When La2NSeF (C2/m) is calculated with PET-MAD-S 1.6 (machine-learned potential), the bulk modulus is 62 GPa.
We ran AM05 on Ti3Mg5 (Pmmm) (remark: doubtful: it includes the strain energy of another functional's geometry) and found that its formation energy is 0.19 eV/atom.
We ran DFT (PBEsol) on Ag2PdSe2 (Cmc21) and found that its density is 8.285 g/cm³, its mean distance to the nearest neighbour is 2.560 Å, its lattice constant a is 3.597 Å, its lattice constant b is 9.392 Å, its lattice constant c is 11.39 Å and its mean distance from the Ag site to its first shell of neighbours is 2.868 Å.
We ran DFT-LDA on Ag3Cu3Sn2 (R3m) (remark: doubtful: it includes the strain energy of another functional's geometry) and found that its formation energy is 0.10 eV/atom.
When Li2SiSeO6 (R3) is calculated with HSE06+BSE, the binding energy of the lowest direct exciton is 2.011 eV, the energy of the lowest bright exciton is 4.571 eV and the refractive index at 589 nm with excitons is 1.858.
When tetragonal calcium titanate perovskite (+1.5% strain along the [110] axis, no transverse cell relaxation) is calculated with rigid-ion Morse (force field), the lowest optical phonon at the zone centre (negative if imaginary) is -96.44 cm⁻¹.
When Pt2Al3 (P6_3/mmc) (pressurized to 3 GPa) is calculated with DFT (PBEsol), the density of states within about 0.2 eV of the Fermi level is 0.404 states/eV per atom.
When Sr2Pt3CdSb4 (P-4m2) is calculated with r²SCAN+SOC, the density of states within about 0.2 eV of the Fermi level is 0.263 states/eV per atom.
We ran r2SCAN meta-GGA on Sc2AsTe (P6_3/mmc) and found that its elastic constant C33 is 142.0 GPa, its elastic constant C44 is 67.97 GPa, its Poisson's ratio (Hill average) is 0.224, its longitudinal speed of sound in a polycrystal is 5.352 km/s, its transverse speed of sound in a polycrystal is 3.191 km/s and its elastic Debye temperature is 370.7 K.
When Sn4HgSeTe4 (I4mm) is calculated with PET-OMAD-S (machine-learned potential) (remark: without LO-TO splitting), the highest zone-center phonon is 126 cm-1.
We ran HLE17 on Ca4PbBi2O2 (Pmm2) and found that its hole mass (harmonic mean over directions) is 0.210 m_e.
We ran MACE-MPA-0 (machine-learned potential) on Fe3Co4Pt3 (P3m1) and found that its elastic constant C44 is 46.61 GPa, its Poisson's ratio (Hill average) is 0.361, its longitudinal speed of sound in a polycrystal is 4.605 km/s, its transverse speed of sound in a polycrystal is 2.149 km/s and its elastic Debye temperature is 305.7 K.
We ran MACE-MPA-0+D3(BJ) (machine-learned potential) on carbon tetrabromide (C2/c) (pressurized to 8 GPa) and found that its volume is 22.6 Å³/atom.
We ran DFT (PBEsol) on Ca3NdPd4 (P4/mmm) and found that its density of states within about 0.2 eV of the Fermi level is 1.048 states/eV per atom, its spin polarisation near the Fermi level is 68.54 % and its largest spin moment on one atom is 3.061 μB.
When ZrTiIr (Imma) (+0.5% equibiaxial strain in (001)) is calculated with r2SCAN meta-GGA, the longest distance from Ir to its first shell of neighbours is 3.179 Å and the strain normal to the (001) plane is -0.486 %.
When NaHTe (P4/nmm) is calculated with HSE06+D3, the density is 3.154 g/cm³, the mean distance to the nearest neighbour is 2.160 Å, the lattice constant a is 5.943 Å and the mean distance from the Te site to its first shell of neighbours is 1.659 Å.
We ran HSE06 hybrid DFT on Ni3Ag2In (C2) (pressurized to 5 GPa) and found that its calculated band gap is 0.00 eV.
When TiCu2Al (P4/mmm) is calculated with r2SCAN meta-GGA, the volume is 13.6 Å³/atom. Experiment gives TiCu2Al (Fm-3m) a volume of 13.66 Å³/atom (diffraction).
We ran PBEsol+DMFT on TiFe2Ga (P4/mmm) and found that its largest lasting moment of a d shell in the paramagnet is 0.463 μB, its largest instantaneous moment of a d shell is 1.742 μB and its mass enhancement of the quasiparticles is 1.634.
When cubic barium titanate (Pm-3m) (pressurized to 4 GPa) is calculated with DFT (PBEsol) (remark: doubtful), the hole mass (harmonic mean over directions) is 1.085 m_e.
We ran SCAN on ordered Zr0.5Ti2.5C2 (P3m1) and found that its density of states within about 0.2 eV of the Fermi level is 0.300 states/eV per atom.
We ran MACE-MPA-0 (machine-learned potential) on WRh (Amm2) and found that its volume is 15.1 Å³/atom.
We ran PET-OMAD-S (machine-learned potential) on ordered GaSb2P2.5As0.5 (P3m1) and found that its volume is 28.1 Å³/atom.
When BaCa2Ag2Ga2 (R-3m) is calculated with PET-OMat-S (machine-learned potential), the elastic constant C44 is 14.59 GPa, the Poisson's ratio (Hill average) is 0.303, the longitudinal speed of sound in a polycrystal is 3.249 km/s, the transverse speed of sound in a polycrystal is 1.728 km/s and the elastic Debye temperature is 187.3 K.
We ran r2SCAN meta-GGA on UAl2 (Fd-3m) (+3% uniaxial strain along [001]) and found that its magnetic moment is 1.00 μB/atom.
When AgFe2GaTe4 (P1) is calculated with PBEsol+DMFT (remark: not the ground state), the largest lasting moment of a d shell in the paramagnet is 2.737 μB and the largest instantaneous moment of a d shell is 2.873 μB.
When Au3Cu (Pm-3m) (-2% biaxial strain in the (111) plane) is calculated with TM (remark: doubtful), the density of states within about 0.2 eV of the Fermi level is 0.296 states/eV per atom and the mean Fermi velocity is 8.892 10⁵ m/s.
We ran DFT (PBEsol) on ordered Ga0.875Al0.125N (Cm) and found that its electron effective mass is 0.19 m_e.
We ran r2SCAN meta-GGA on NaLiLuSbS4 (P2/m) and found that its volume is 21.1 Å³/atom.
When Sr2Ag2CoO2Se2 (I4/mmm) is calculated with SOGGA11, the magnetic moment is 0.26 μB/atom.
When NiCu6 (Fmmm) is calculated with r²SCAN+rVV10 (remark: doubtful: it includes the strain energy of another functional's geometry), the formation energy is 0.05 eV/atom.
When K2CdSi (Cmcm) is calculated with r2SCAN meta-GGA (remark: doubtful: the gap is so narrow that the bands may be inverted), the hole mass (harmonic mean over directions) is 0.805 m_e.